orthorhombic ordered ZrS1.5Se0.5 (space group #42), at 4 GPa by OFR2 => DOS within ~0.2 eV of E_F 0.438 states/eV per atom
triclinic C6H12S2 (space group #2), at 0.5 GPa by HSE06+D3 => unit cell dimension a 4.473 Å, lattice parameter b 9.263 Å, c lattice constant 10.20 Å, theoretical density 1.272 g/cm^3, mean distance to the closest neighbouring atom 1.170 Å, minimum distance from S to its nearest neighbors 1.634 Å
rhombohedral InMoN2 (space group #166) by RPA@r2SCAN => formation energy from the elements 0.2 eV atom⁻¹
CsInSe (space group P4/nmm) by SevenNet-0 (machine-learned potential) => formation energy from the elements -0.8 eV atom⁻¹
BaSiF6 (space group R-3) by PET-MAD-S 1.6 (machine-learned potential) => volume 14 A^3/atom; vs experiment: BaSiF6 (R-3m): volume = 13.08 Å³/atom (diffraction)
HgAl2Po4 (space group I-4) by GAM => formation energy from the elements 0.1 eV atom⁻¹
monoclinic HfZrSTeSe2 (space group #6) by r2SCAN+D3(BJ) => minimum distance from Te to its nearest neighbors 2.888 Å, distance from tellurium to the furthest atom in its first coordination sphere 2.902 Å
Hg4Zn2S3Te3 (space group P3m1), at 1.5 GPa by B3LYP => calculated bandgap 0.6 eV
trigonal Sn3S5Te (space group #156) by HSE06+D3(BJ) => DOS within ~0.2 eV of E_F 0.103 states/eV per atom
tetragonal CoNi2In (space group #119) by SevenNet-l3i5 (machine-learned potential) (remark: doubtful: it relaxed to a cell whose proportions differ from the given one's by over 8%) => volume 13 A^3/atom
C4H20Cl6Ir2O6 (space group P-1) by rVV10 (remark: doubtful) => m_h* (harmonic average over directions) 8.399 m_e
monoclinic Pd2PtCd2S8 (space group #12) by r2SCAN meta-GGA => volume 21 A^3/atom
tetragonal NaPbSeF (space group #129) by DFT (PBEsol) => formation energy from the elements -1.3 eV atom⁻¹
monoclinic PtV2S6 (space group #12), +2% uniaxial strain along [010] by r2SCAN meta-GGA => DOS within ~0.2 eV of E_F 0.183 states/eV per atom
orthorhombic Na2FeC5N6H4O3 (space group #58) by DSH => calculated bandgap 6.1 eV; vs experiment: optical gap = 2.45 eV (single crystal, along a, 100 K, polarized absorption)
Ti5Au7 (space group C2/m) by PBEsol+SOC => magnetization M 0.1 μ_B/atom